First-principles data

crystal  space group  case  experiment  theory  remark  work function φ [eV]
(110) B2 ruthenium aluminide surface  #221  6.3 Å thick  -  AM05  -  4.55
HfSeTe  #156  atomically thin sheet, 2 layers thick  -  LDA+SOC  doubtful  5.09
(10-10) CoNi2Al3 surface  #164  10.5 Å thick  -  DFT (PBE)  -  4.22
RuNi  R-3m  (10-10) surface, 4.5 Å film  -  DFT (PBE)  -  4.72
(11-20) MnFeNi surface  #156  6.1 Å thick  -  r2SCAN meta-GGA  doubtful  4.47
In2SbBi  #99  atomically thin sheet, 4 layers thick  -  vdW-DF-cx  doubtful  4.13
LaGaAl  -  (100)-cut slab, film thickness ~13 Å, plane indexed on the ordered lattice  -  DFT (PBE)  -  3.17
MoCr2Si6  C222  (001) surface, 19.3 Å film  -  DFT (PBE)  doubtful  4.22
(110) RuRhAl2 surface  #123  4.2 Å thick  -  DFT-LDA  -  5.03
(11-20) LuScSbBi surface  #160  8.6 Å thick  -  DFT (PBE)  -  4.04
VSe2 (vanadium diselenide)  #164  atomically thin sheet, 3 layers thick  VSe2 (P-3m1): work function = 5 eV (film, 1 layer, 300 K, synchrotron photoemission)  PBE+D3(BJ)  -  5.01
CoNiSi2  Pmc21  (010) surface, 11.5 Å film  -  DFT-LDA  -  4.12
NbWS3Se  -  sheet  -  r2SCAN meta-GGA  doubtful  5.99
(010) WSiGe surface  #59  8.0 Å thick  -  r2SCAN meta-GGA  -  4.57
GeSSe  #156  atomically thin sheet, 1L  -  DFT-LDA  doubtful  5.82
MoP (molybdenum phosphide)  #187  (11-20) surface plane, 8.0 Å thick  -  WC  -  4.59